Calculated properties

We ran WC on In3GaO6 [R3] (same cell size and shape as ScIn3O6) and found that its direction-averaged hole mass mh (harmonic mean) is 1.642 m_0. We ran LDA on FeCo2Pd [P-6m2] and found that its computed bandgap energy is 0.0 eV. When hieratite (K2SiF6) (uniaxial [001] strain of +1.6%, laterally clamped) is calculated with r2SCAN+D3(BJ), the computed bandgap energy is 8.1 eV. Experimentally, unstrained K2SiF6 (Fm-3m) has an optical gap of 9.6 eV (powder, 7.3 K, exciton peak in synchrotron VUV luminescence excitation spectrum). When a 2D form of Sn3ZnO4 is calculated with PBEsol, the direction-averaged hole mass mh (harmonic mean) is 4.556 m_0. We ran LDA on CuAu-ordered AlGaAs2 (under biaxial strain of -1.5% in the (001) plane, other dimensions fixed) and found that its direction-averaged hole mass mh (harmonic mean) is 0.170 m_0, its ΔE vs. the undeformed cell is 5.479 meV per atom and its average in-plane normal stress (+ tensile, − compressive) is -2.729 GPa. We ran PET-OMat-S (machine-learned potential) on Al2NiO4 spinel (+1.5% uniaxial strain parallel to [110]) and found that its mean atomic volume is 10 Å³/atom. When Mn3SnN [P-4m2] is calculated with optB88-vdW, the DOS near EF (about ±0.4 eV) is 0.908 states/eV per atom and the largest on-site spin moment is 2.431 Bohr magnetons. In the lab, Mn3SnN (T1 tetragonal (c/a > 1)) shows an ordered moment of 3.5 μB (for Mn, Mn(III) site, approximate, preliminary data, neutron diffraction). When CaCu5-type Co5La (biaxial ε∥ = -0.75%, (0001) plane) is calculated with PBE, the strain along the (0001) plane normal is 0.744 %. We ran PBE on Pt3Fe3Li8Si2 [R32] and found that its magnetic moment per atom is 0.4 Bohr magnetons per atom. When 2H-AlCuO2 is calculated with HSE06, the computed bandgap energy is 3.6 eV. We ran vdW-DF-cx on ZnSiN2 [R3m] and found that its mean atomic volume is 10 Å³/atom. We ran PBEsol on Ti3GeO8 [Cm] (biaxial ε∥ = -3%, (100) plane) (remark: doubtful) and found that its direction-averaged hole mass mh (harmonic mean) is 2.646 m_0 and its ΔE vs. the undeformed cell is 18.29 meV per atom. When HfMoCo2Si2 [Pmc21] (+1.5% biaxial strain in the (001) plane) is calculated with r²SCAN, the computed bandgap energy is 0.0 eV. When AlGa3O6 [R3] is calculated with PBE, the computed minimum vertical band gap is 3.165 eV. Experiment gives Al0.5Ga1.5O3 (alloy, monoclinic beta, C2/m) a band gap of 5.15 eV (film, XPS energy loss onset). When rock salt KCl (pressure: 2 GPa) is calculated with r²SCAN, the cell parameter a is 6.116 angstrom, the crystallographic density Dx is 2.164 g/cc, the average nearest-neighbor distance is 3.058 angstrom, the shortest center-to-vertex distance in the Cl coordination polyhedron is 3.058 angstrom, the distance from chlorine to the furthest atom in its first coordination sphere is 3.058 angstrom and the volume strain εV is -8.011 %. As measured, KCl (sylvine, Fm-3m) at ambient pressure has a density of 1984 kg/m³. As measured, KCl (sylvite, Fm-3m) at ambient pressure has a = 6.293 Å. We ran r²SCAN on CoB [Pnma] (at 10 GPa) and found that its m.p. is 2050 K. When CoB (orthorhombic, Pnma) at ambient pressure is measured, the melting point is 1460 °C, or 1733 K. We ran PET-OMat-S (machine-learned potential) on Cd3SSe2 [I-4m2] (remark: without LO-TO splitting) and found that its ω_max(Γ) is 242 cm-1. When demicheleite-(Cl) (BiSCl) is calculated with r2SCAN+D3(BJ), the direction-averaged hole mass mh (harmonic mean) is 0.771 m_0. When ZnSiO3 [Imm2] (biaxial ε∥ = -2%, (010) plane) is calculated with PBEsol, the mean atomic volume is 9 Å³/atom. Measurements on unstrained ZnSiO3 (C2/c) find a volume of 11.05 Å³/atom (diffraction). When RuCdP2 [R3m] is calculated with PET-OMat-S (machine-learned potential) (remark: without LO-TO splitting), the ω_max(Γ) is 395 cm-1. When GeSi5N8 [I-4] is calculated with PBE, the cell parameter a is 6.539 angstrom, the c is 6.587 angstrom, the crystallographic density Dx is 3.834 g/cc and the average nearest-neighbor distance is 1.759 angstrom. When In2AgLiTe4 [I-4] is calculated with r²SCAN (remark: doubtful: it includes the strain energy of another functional's geometry), the heat of formation is -0.6 eV per atom. We ran PBEsol on CdS [P6_3mc] (pressure: 12 GPa) and found that its mean atomic volume is 21 Å³/atom. As measured, CdS (F-43m) at ambient pressure has a volume of 24.81 Å³/atom (diffraction). When GeSi3 [P3m1] (pressure: 1.5 GPa) is calculated with PBEsol, the mean atomic volume is 20 Å³/atom. We ran PBEsol on Ga2AlN3 [Imm2] (biaxial ε∥ = +1.5%, (001) plane) and found that its static relative permittivity is 10. When SnGeSi2O8 [C2] (+2% biaxial strain in the (010) plane) is calculated with GLLB-SC, the computed minimum vertical band gap is 6.619 eV. When CsKClI [P4/mmm] is calculated with PBE, the computed minimum vertical band gap is 4.027 eV. We ran PBEsol on WP [P-6m2] (-1.5% biaxial strain in the (0001) plane) and found that its DOS near EF (about ±0.2 eV) is 0.354 states/eV per atom, its average Fermi velocity is 7.271 10⁵ m/s, its ΔE vs. the undeformed cell is 8.620 meV per atom and its average in-plane normal stress (+ tensile, − compressive) is -6.527 GPa. When a sheet of WSeS is calculated with r2SCAN+SOC (remark: doubtful), the E_vac − E_VBM is 5.0 eV. When SnWS3Te [P3m1] is calculated with PBE+D3(BJ), the heat of formation is -0.3 eV per atom. When Ni4PtMnFe2 [Pmm2] is calculated with PET-OMat-S (machine-learned potential) (remark: not the ground state), the bulk modulus B0 is 155 GPa. When rock salt ZrN [Fm-3m] is calculated with PBE, the DOS near EF (about ±0.2 eV) is 0.342 states/eV per atom and the average Fermi velocity is 9.959 10⁵ m/s.